PdSe2 (Pa-3), (110) surface, 6.7 Å film; optB88-vdW; calculated band gap: 0.00 eV; vs observed: bulk PdSe2 (layered pentagonal, Pbca): band gap 0.5 eV (optical transmission and reflection)
Bi$_{2}$Sb$_{2}$Se$_{3}$Te$_{3}$ (No. 8), two-dimensional structure, 1 layer; HSE06@PBE; calculated band gap: 1.23 eV